Q: What does PBEsol give for a free-standing 2D crystal of As<sub>2</sub>Te<sub>3</sub>?
A: The min. optical phonon freq. at Γ (imag. as negative) is 37.27 cm⁻¹.

Task: estimate the PBEsol result for trigonal AuCuSn<sub>2</sub> [P-3m1].
Answer: lattice parameter a 4.226 Å, length of lattice vector c 5.249 Å, density ρ 10.18 g cm⁻³, mean nearest-neighbor separation 2.671 Å, smallest first-neighbour distance of tin 2.717 Å and distance from Sn to its farthest first-shell neighbor 2.828 Å
As measured, it has a = 4.26, c = 5.269 Å (single crystal, X-ray diffraction).

Q: What does PBEsol give for tetragonal ordered AlP<sub>0.2</sub>As<sub>0.8</sub> [I-4] (-4.5% biaxial strain parallel to (001))?
A: The strain perpendicular to the (001) plane is 4.358 %.

Q: What does PBE give for HfGe2SnO8 [P-4m2]?
A: The effective mass of electrons is 0.19 m0.

Task: estimate the PET-OMat-S (machine-learned potential) result for trigonal Ir<sub>2</sub>Co<sub>3</sub>AgAl<sub>6</sub> [P-3m1].
Answer: elastic stiffness c44 49.74 GPa, Hill-averaged Poisson ratio 0.350, polycrystalline longitudinal sound velocity 5.256 km s⁻¹, polycrystalline shear wave velocity 2.522 km s⁻¹ and θ<sub>D</sub>^el 357.4 K

Task: estimate the PBE+D3(BJ) result for trigonal VWS3Se [P3m1] (biaxial ε∥ = -0.8%, (0001) plane).
Answer: lattice parameter a 3.152 Å, length of lattice vector c 12.14 Å, density ρ 6.519 g cm⁻³, mean nearest-neighbor separation 2.388 Å, smallest first-neighbour distance of tungsten 2.406 Å and distance from W to its farthest first-shell neighbor 2.408 Å

Task: estimate the HSE06@PBE result for monoclinic Cd<sub>2</sub>GeSiN<sub>4</sub> [Pc] (keeping the Cd<sub>2</sub>SnSiN<sub>4</sub> lattice).
Answer: calculated band gap E<sub>g</sub> 1.7 eV

Task: estimate the r²SCAN result for LiHS [Pmc21].
Answer: ΔH<sub>f</sub> -0.9 eV per atom
Experimentally, LiHS (phase not stated) has a formation enthalpy of -254.4 kJ/mol, or -0.8789 eV/atom.

Q: What does r²SCAN give for tetragonal Zr<sub>2</sub>Rh [I4/mcm] (-2.25% biaxial strain parallel to (001))?
A: The cell volume per atom is 19 Å³ per atom.

Q: What does B3LYP give for wurtzite GaN [P6<sub>3</sub>mc]?
A: The calculated band gap E<sub>g</sub> is 3.5 eV.
In experiments on GaN (P63mc), the band gap is 3.4 eV (bulk).

Q: What does PBE give for a free-standing 2D crystal of PbBi<sub>2</sub>Te<sub>4</sub>?
A: The electron affinity is 4.4 eV.

Q: What does r²SCAN give for a free-standing 2D crystal of BiSbSeTe<sub>2</sub>?
A: The lattice parameter a is 4.263 Å, the mean nearest-neighbor separation is 3.020 Å and the thickness between the outermost atoms is 7.152 Å.

Q: What does RPBE give for Li3PSeS3 [Aem2] (remark: doubtful: it includes the strain energy of another functional's geometry)?
A: The ΔH<sub>f</sub> is -0.8 eV per atom.

Q: What does LDA give for cubic LiH [Fm-3m] (under uniaxial strain of +2% in the [111] direction) (remark: without LO-TO splitting)?
A: The top zone-centre optical mode is 637 cm⁻¹.
When unstrained LiH (Fm-3m) is measured, the highest zone-centre phonon is 592 cm⁻¹ (zone-centre TO phonon).

Task: estimate the PBE result for beta-Y<sub>2</sub>Si<sub>2</sub>O<sub>7</sub> (-1.6% biaxial strain parallel to (100)).
Answer: effective mass of electrons 0.53 m0

Task: estimate the r²SCAN result for orthorhombic Re<sub>3</sub>B [Cmcm] (pressure: 6 GPa).
Answer: cell volume per atom 12 Å³ per atom
When Re3B (Cmcm) at ambient pressure is measured, the volume is 12.21 Å³/atom (diffraction).

Q: What does PBE give for orthorhombic MgCdSn<sub>2</sub>O<sub>4</sub> [Amm2]?
A: The ΔH<sub>f</sub> is -1.4 eV per atom.

Q: What does SevenNet-l3i5 (machine-learned potential) give for tetragonal CuO [P4<sub>2</sub>/mmc] (+1.2% biaxial strain parallel to (001))?
A: The strain energy is 1.765 meV per atom and the average of the two in-plane principal stresses (tension taken as positive) is 2.104 GPa.

Q: What does PBE give for cubic InAuPdBi [F-43m] (keeping the InAuPdSn lattice)?
A: The average DOS within approximately ±0.2 eV of the Fermi level is 0.778 states/eV per atom and the average electron speed at the Fermi level is 5.345 10⁵ m/s.

Q: What does r²SCAN give for a sheet of W3S4Se2 (+1.2% biaxial strain in its plane) (remark: doubtful)?
A: The IP is 5.4 eV.

Task: estimate the LDA result for a free-standing 2D crystal of GaSbSe<sub>2</sub>Te (in-plane strain: +1.5%, biaxial) (remark: doubtful).
Answer: IP 5.5 eV

Task: estimate the rev-vdW-DF2 result for a free-standing 2D crystal of SnCdSeTe.
Answer: ΔH<sub>f</sub> -0.3 eV per atom

Task: estimate the PBE+D3(BJ) result for trigonal WMoSe<sub>3</sub>Te [P3m1] (under uniaxial strain of -0.8% in the [0001] direction).
Answer: m<sub>h</sub>* (harmonic average over directions) 1.005 m0, strain energy 0.345 meV per atom and tension-positive uniaxial stress -0.573 GPa

Q: What does rev-vdW-DF2 give for 2H-SiC?
A: The m<sub>h</sub>* (harmonic average over directions) is 0.715 m0.
Experimentally, SiC (4H, P63mc) has a hole mass of 1 m_e (density-of-states).

Task: estimate the PBE+D3(BJ) result for monoclinic ordered MoTe<sub>0.5</sub>S<sub>1.5</sub> [Cm] (+3% uniaxial deformation along [001], cell otherwise fixed).
Answer: mean nearest-neighbor separation 2.461 Å, smallest first-neighbour distance of tellurium 2.706 Å and distance from Te to its farthest first-shell neighbor 2.725 Å

Q: What does PET-OMat-S (machine-learned potential) give for NbMoN2 [P-3m1] (+0.8% biaxial strain in the (0001) plane)?
A: The strain energy is 2.291 meV per atom and the average of the two in-plane principal stresses (tension taken as positive) is 4.239 GPa.

Q: What does r²SCAN give for CuFe3O2F6 [P21/c]?
A: The magnetic moment is 0.0 μB/atom.

Task: estimate the PET-MAD-S 1.6 (machine-learned potential) result for Ge3Si [Cm] (+3% biaxial strain in the (001) plane, other dimensions held).
Answer: strain energy 19.07 meV per atom and average of the two in-plane principal stresses (tension taken as positive) 4.314 GPa

Q: What does PBE give for monoclinic CrFe<sub>2</sub>P<sub>12</sub> [P2<sub>1</sub>/c]?
A: The cell volume per atom is 15 Å³ per atom.

Q: What does rVV10 give for rhombohedral GeCr<sub>2</sub>SiSe<sub>6</sub> [R3]?
A: The compression modulus is 38 GPa.

Q: What does r²SCAN give for monoclinic ordered Sn<sub>0.5</sub>Si<sub>0.5</sub>O<sub>2</sub> [P2] (under uniaxial strain of +1% in the [010] direction)?
A: The distance from Si to its farthest first-shell neighbor is 1.645 Å and the average lateral strain is -0.189 %.

Task: estimate the PBE result for tetragonal Pb<sub>2</sub>CdSeTe<sub>2</sub> [I4mm] (+1% biaxial strain parallel to (001)).
Answer: calculated band gap E<sub>g</sub> 0.0 eV